{"formula": "Ba3GeS5", "sg": "Pnma", "observed": "band gap = 3.0 eV (orthorhombic, single crystal)", "xc": "B3LYP", "computed band gap [eV]": 3.5}
{"formula": "tetragonal FeTe", "sg": "P4/nmm, no. 129", "xc": "AM05", "formation energy [eV per atom]": 0.0}
{"formula": "orthorhombic perovskite SrPbO3", "xc": "r²SCAN", "cohesive energy [eV per atom]": 4.53}
{"formula": "HfRh", "sg": "Pm-3m", "observed": "a = 3.227 Å (experimental value quoted from Pearson's Handbook)", "xc": "revTPSS", "lattice constant a [Å]": 3.232}